Formula  Symmetry  System  Functional  Remark  Result  experimental value
GaBrI2  P-1  -  HSE06+D3  -  distance from Br to its farthest first-shell neighbor 2.288 angstrom  -
orthorhombic Al5Ti3  Pmmm  -  AM05  -  D(E) averaged from about 0.2 eV below to about 0.2 eV above EF 0.605 states/eV per atom  -
tetragonal In2ZnSe4  P-42m  (001) in-plane biaxial strain of -1%  r2SCAN+D4  -  mean atomic volume 26.8 Å^3/atom  unstrained In2ZnSe4 (I-4): volume = 26.60 Å³/atom (diffraction)
2H-SiC  P63mc  +0.8% biaxial strain in the (11-20) plane  GGA-PBEsol  -  mean atomic volume 10.5 Å^3/atom  unstrained SiC (P63mc): volume = 10.34 Å³/atom (diffraction)
tetragonal LaSc  P4/nmm  -  GGA-PBEsol  doubtful  avg. Fermi velocity vF 2.042 10⁵ m/s  -
MgTiGa2  P4/mmm  -  MACE-MPA-0 (machine-learned potential)  -  heat of formation -0.34 eV/atom  -
tetragonal Al2CuNi  P4/mmm  -  EAM (force field)  -  mean atomic volume 13.7 Å^3/atom  -
orthorhombic PbRh2Y2Si  Imma  -  r2SCAN+SOC  -  calculated E_gap 0.00 eV  -
CdZn5Te6  R3m  -  r²SCAN  -  mean atomic volume 29.6 Å^3/atom  -
cubic AgPdHf2  Fm-3m  -  vdW-DF2  -  heat of formation -0.20 eV/atom  -
orthorhombic MgK2BrClI2  Immm  -  PBE0-1/3  -  calculated E_gap 5.81 eV  -
monoclinic Zn2Mg2Sr2Si3Ge  C2  -  r²SCAN  -  mean atomic volume 20.9 Å^3/atom  -
ε-SnCu3  Pmmn  under +3% shear between [010] and [100]  GGA-PBEsol  -  D(E) averaged from about 0.2 eV below to about 0.2 eV above EF 0.266 states/eV per atom; E_strained − E_unstrained 2.506 meV atom⁻¹; τ 1.884 GPa  -
orthorhombic Hg3Pb3SeTe5  Pmm2  in the Cd3Hg3SeTe5 lattice  OFR2  -  calculated Eg^dir 0.739 eV  -
ZrTi2O  Cmmm  -  HSE  -  D(E) averaged from about 0.4 eV below to about 0.4 eV above EF 0.400 states/eV per atom  -
rhombohedral SnVO2  R-3m  -  PBEsol+DMFT  -  maximum PM-phase persistent d-shell moment 1.970 μ_B; largest instantaneous d-shell moment m_inst 2.182 μ_B  -
CsKScInCl6  R3  -  GGA-PBEsol  -  mean atomic volume 30.9 Å^3/atom  -
trigonal Zn5Hg2MgTe8  P3m1  -  GGA-PBEsol  -  second-order elastic constant C13 28.74 GPa; second-order elastic constant C33 83.56 GPa; second-order elastic constant C44 15.71 GPa; Poisson's ratio (Hill) 0.320; longitudinal sound speed in the polycrystalline material 3.387 km s⁻¹; transverse acoustic velocity vT in polycrystalline form 1.741 km s⁻¹  -
Al2Sn2Se3S  Fmm2  -3% uniaxial strain along [010]  GGA-PBEsol  -  D(E) averaged from about 0.2 eV below to about 0.2 eV above EF 0.240 states/eV per atom; E_strained − E_unstrained 2.206 meV atom⁻¹; σ_uniaxial (tensile > 0) -1.131 GPa  -
monoclinic RhNaCs2I4Br2  C2/m  -  r2SCAN+D3(BJ)  -  static dielectric constant 7.1  -
tetragonal AlCaSr2  P4mm  -  GGA-PBEsol  -  compression modulus 20 GPa  -
trigonal Cu2BaTe2  P-3m1  -  BEEF-vdW  -  reciprocal of the direction-averaged inverse hole effective mass 0.215 m_0  -
hexagonal Bi2CuSr2Li  P-6m2  -  PET-MAD-S 1.6 (machine-learned potential)  without LO-TO splitting  highest-frequency Γ mode without LO–TO splitting 373 cm-1  -
cubic NiNb3  Pm-3n  -  SevenNet-l3i5 (machine-learned potential)  without LO-TO splitting  highest-frequency Γ mode without LO–TO splitting 245 cm-1  -